Simulation summary

ordered Ga0.625Al0.375As (space group P3m1, trigonal), neutral Ga vacancy (site 4 of 5), 48-atom host supercell by DFT (PBEsol) → calculated occupied-unoccupied gap 0.000 eV
EuN2Sn (space group P3m1, trigonal) by DFT (PBE) → volume 18 A^3/atom
Mo3N4Nb3 (space group P4mm, tetragonal), C incorporated on the N sublattice (site 1 of 4), doped with 25% carbon by DFT (PBEsol) → a 3.039 angstrom, c lattice constant 12.47 angstrom, average distance from the impurity site to the 6 nearest atoms 2.166 angstrom, change in average atomic volume 1.140 %
TiSn2GeO8 (space group P-1) by LDA (VWN) (remark: doubtful: it includes the strain energy of another functional's geometry) → energy of mixing ΔE_mix (reference states: Sn3GeO8 and Ti3GeO8, both in space group C2/m) 13.04 meV per atom
ordered PbS0.5Se0.5 (space group P4/nmm, tetragonal), neutral Pb antisite on the Se site, 32-atom host supercell by DFT (PBEsol) → avg. 1NN radial relaxation around the defect (+ outward, − inward) 0.065 angstrom, maximum atomic displacement in the host lattice 0.136 angstrom
4H-S2Sn (space group P63mc, hexagonal), atomically thin sheet, 3 monolayers by DFT-LDA (remark: doubtful) → ionization energy 7.0 eV; vs measured: S2Sn (P-3m1): ionisation energy 6.44 eV (single crystal, 300 K, slight surface contamination, possible band bending, XPS)
HfSSe (space group C2/m, monoclinic), atomically thin sheet, 1 monolayer by r2SCAN+D3(BJ) (remark: doubtful: the k-points may have missed a band edge, or a crossing of bands) → EA 5.0 eV
(11-20)-oriented AlO3Sc surface (space group R3c, rhombohedral), 10.1 Å thick by DFT (PBEsol) → average nearest-neighbour interatomic distance 1.898 angstrom, film thickness measured between the outermost atomic centers 9.207 angstrom, minimum interatomic distance 1.809 angstrom
SnSiGe2 (space group P3m1), Sb substituting for Ge (site 1 of 6), 1 in 18 by r2SCAN meta-GGA → calculated occupied-unoccupied gap 0.000 eV
Ni2GeSi (space group P21) by PET-OMat-S (machine-learned potential) → lowest q = 0 optical phonon frequency ν_opt (minus sign if imaginary) 88.75 1/cm
Ga3In3Se5Te (space group Cm, monoclinic), atomically thin sheet, 2 monolayers by PBE+D3(BJ) (remark: doubtful) → ionization energy 5.2 eV
Ge5Si (space group P63mc), neutral Ge vacancy (site 2 of 5), 36-atom cell by DFT (PBE) (remark: doubtful: the moment doesn't fit the electron count, so bands are partly filled on this k-mesh) → net spin magnetisation per cell 0.602 μB, largest on-site spin moment 0.077 μB
CaSiSr (space group Pnma, orthorhombic) by DFT (PBEsol) → a 7.979 angstrom, b lattice parameter 4.891 angstrom, c lattice constant 9.016 angstrom, mass per unit volume 2.941 g/cc, average nearest-neighbour interatomic distance 3.085 angstrom, minimum interatomic distance 3.008 angstrom; vs measured: a = 8.108, b = 4.944, c = 9.17 Å (diffraction, on the paper's own axes)
GeHfMg2O6 (space group R3, rhombohedral), neutral Mg vacancy (site 2 of 2), 40-atom supercell, elemental reference states by r2SCAN meta-GGA → defect formation energy 9.5 eV
Bi2O2Se (space group I4/mmm) by SevenNet-l3i5 (machine-learned potential) → E_form -1.0 eV per atom; vs measured: formation enthalpy -438 kJ/mol (give or take 0.035, at 298 K, from decomposition pressures)
(010)-oriented AlBN2 surface (space group Pmc21, orthorhombic), 15.1 Å thick by HSE06 hybrid DFT → calculated lowest direct band-gap energy E_dir 3.365 eV
CrMg6O8Zn (space group P4/mmm, tetragonal), N incorporated on the O sublattice (next to 4 Mg and 2 Zn), 1 out of 16 by DFT-LDA → density of states within about 0.4 eV of the Fermi energy 0.047 states/eV per atom, spin polarization near the Fermi level 77.88 %, net spin magnetisation per cell 7.001 μB, largest on-site spin moment 3.170 μB
MgCd3Se2Te2 (space group P3m1), (11-20) surface, 9.0 Å film by DFT (PBEsol) → EA 4.0 eV
ordered Ge1.25Si0.75C (space group Pm, monoclinic), neutral C vacancy (site 4 of 4), 24-atom supercell, elemental reference states by DFT (PBE) → defect formation energy -0.9 eV
HfS8Sn2Zr (space group P3m1, trigonal), neutral Sn vacancy (site 2 of 2), 36-atom host supercell by PBE+D3(BJ) → avg. 1NN radial relaxation around the defect (+ outward, − inward) -0.257 angstrom, maximum atomic displacement in the host lattice 1.954 angstrom
(010)-oriented CuGaSSe surface (space group Cc, monoclinic), 7.8 Å thick by r2SCAN meta-GGA → ionization energy 5.4 eV
GeN8Si4Sn (space group Pm, monoclinic) by HSE06+D3(BJ) → calculated largest energy gap near the Fermi level 4.082 eV, calculated occupied-unoccupied gap 4.082 eV
TlGa3Ge4Te4 (space group Cm), sheet, 2 layers by HSE06 hybrid DFT (remark: doubtful: the step to a band edge, which was taken from another method's bands, may not hold here) → calculated lowest direct band-gap energy E_dir 0.663 eV
(100)-oriented ordered AgI0.5Br0.5 surface (space group P4/nmm, tetragonal), 6.4 Å thick by DFT (PBE) → EA 4.8 eV